With DFT (PBE), we obtain for indium(III) antimonide-I an average volume per atom of 36.8 A^3/atom. As measured, InSb (F-43m) has a volume of 34.12 Å³/atom (diffraction).